First-principles data

| crystal | space group | case | theory | remark | result | lab value |
|---|---|---|---|---|---|---|
| Cs2NaYbI6 | Fm-3m | - | SevenNet-0 (machine-learned potential) | - | shear modulus (Hill average) 2.98 GPa; Young's modulus (Hill average) 8.15 GPa; elastic constant C11 17.76 GPa; elastic constant C12 6.76 GPa; elastic constant C44 1.92 GPa; Poisson's ratio (Hill average) 0.370 | - |
| Zr5SSe9 | P3m1 | (0001)-plane biaxial strain: -3% | r2SCAN+D3(BJ) | - | energy relative to the unstrained cell 21.50 meV/atom; mean in-plane stress, positive in tension -4.785 GPa | - |
| AgCo3Fe | Cmcm | keeping the FePd3Ag lattice | DFT-PBEsol | - | density of states within about 0.2 eV of the Fermi level 0.863 states/eV per atom; spin polarisation near the Fermi level -55.68 %; largest spin moment on one atom 2.953 μB | - |
| FeVAs2 | Pmc2_1 | moments alternating up-down-up-down | DFT-PBEsol | - | density of states within about 0.4 eV of the Fermi level 0.914 states/eV per atom; largest spin moment on one atom 1.099 μB; energy relative to the parallel start 30.31 meV per Fe atom | - |
| Rb2TeO2F4 | I4/m | uniaxial [100] strain of -0.75% | DFT-r2SCAN | - | median energy of the optical transitions 12.81 eV | - |
| PbCd2STe2 | Imm2 | - | DFT-r2SCAN | - | energy of formation -0.50 eV per atom | - |
| ZnCo2W | P4/mmm | - | DFT (LDA) | - | energy of formation -0.10 eV per atom | - |
| MoCoGaC | P-3m1 | - | DFT-PBEsol | - | bulk modulus 205 GPa | - |
| InSr2 | P-62m | - | DFT-r2SCAN | - | lattice constant a 9.582 Å; lattice constant c 4.558 Å; density 3.987 g/cm³; mean distance to the nearest neighbour 3.540 Å | - |
| V2NaS2O | P4/mmm | - | DFT-PBEsol | - | energy of formation -1.39 eV per atom | - |
| In3Al3P4As2 | P3m1 | +3% biaxial strain in the (0001) plane, other dimensions held | GFN1-xTB (tight binding) | - | energy relative to the unstrained cell 18.50 meV/atom; mean in-plane stress, positive in tension 3.925 GPa | - |
| Mg4Hg3CdS2Se6 | Cm | - | GW (G₀W₀@r2SCAN) | - | computed smallest direct gap 1.098 eV | - |
| BeMgSi2As4 | I-4 | (001)-plane biaxial strain: -3% | DFT-PBEsol | - | hole mass (harmonic mean over directions) 0.238 m_e; energy relative to the unstrained cell 13.31 meV/atom; mean in-plane stress, positive in tension -3.470 GPa | - |
| dimanganese trisulfide | R-3c | - | mBEEF | - | density of states within about 0.2 eV of the Fermi level 0.462 states/eV per atom; largest spin moment on one atom 2.883 μB | - |
| Mg5CaAs4 | P-3m1 | +2% (0001) biaxial strain, out-of-plane dimension fixed | PET-MAD-S 1.6 (machine-learned potential) | - | energy relative to the unstrained cell 7.840 meV/atom; mean in-plane stress, positive in tension 2.701 GPa | - |
| InLaNa2Se4 | P2/m | - | DFT-PBEsol | - | mean electron mass 0.12 electron masses | - |
| Li2TeBr6 | R-3 | - | rev-vdW-DF2 | - | energy of formation -1.16 eV per atom | - |
| dibismuth triselenide | P31c | (10-10)-plane biaxial strain: -1% | DFT-PBEsol | - | energy relative to the unstrained cell 0.914 meV/atom; mean in-plane stress, positive in tension -0.507 GPa | - |
| theta-tantalum(III) nitride | - | - | r2SCAN+SOC | - | density of states within about 0.2 eV of the Fermi level 0.026 states/eV per atom | - |
| Cu7Ti2 | C2/m | - | MACE-MPA-0 (machine-learned potential) | - | lowest optical phonon at the zone centre (negative if imaginary) 51.91 cm⁻¹ | - |
| AuSr2LiO4 | P4/mmm | (001)-plane biaxial strain: -2% | HSEsol | - | computed band gap 2.67 eV | - |
| AlZn2Ni | P6_3/mmc | - | DFT-PBEsol | - | volume 13.5 Å³ per atom | - |
| Ag2AlRu6Nb3 | Immm | - | DFT-HSE06 | doubtful: the average over energy may be far from the value at the Fermi level itself, and can even change the other way | density of states within about 0.4 eV of the Fermi level 0.669 states/eV per atom | - |
| Hf2CuScN4 | Cmcm | - | DFT-PBEsol | - | volume 11.3 Å³ per atom | - |
| Pb3TeSeI2 | Cm | - | DFT-HSE06 | - | volume 39.5 Å³ per atom | - |
| Zr6SiP2 | P-62m | - | PET-OMAD-S (machine-learned potential) | - | shear modulus (Hill average) 65.38 GPa; Young's modulus (Hill average) 167.6 GPa; elastic constant C11 214.9 GPa; elastic constant C12 91.30 GPa; elastic constant C13 89.68 GPa; elastic constant C33 183.9 GPa | - |
| Al4Ni2RuMn | P4/mmm | - | AM05 | - | computed band gap 0.00 eV | - |
| Pb2GaAu2 | Cmc2_1 | uniaxial [100] strain of -0.75% | DFT-PBEsol | - | volume 24.9 Å³ per atom | - |
| rutile vanadium(IV) oxide | P4_2/mnm | uniaxial [110] strain of -3% | MACE-MPA-0 (machine-learned potential) | - | volume 10.2 Å³ per atom | unstrained VO2 (P42/mnm): volume 9.77 Å³/atom (diffraction) |
| Ir3Si | Fm-3m | - | DFT (LDA) | - | density of states within about 0.2 eV of the Fermi level 1.586 states/eV per atom; mean Fermi velocity 2.132 10⁵ m/s | - |
| Ru4CoNi3 | Imm2 | at 10 GPa | PET-OMat-S (machine-learned potential) | - | volume 12.0 Å³ per atom | - |
| bcc elemental tantalum | - | (111)-plane biaxial strain: +1% | PET-MAD-S 1.6 (machine-learned potential) | - | volume 18.3 Å³ per atom | unstrained Ta (Im-3m): volume 18.01 Å³/atom (diffraction) |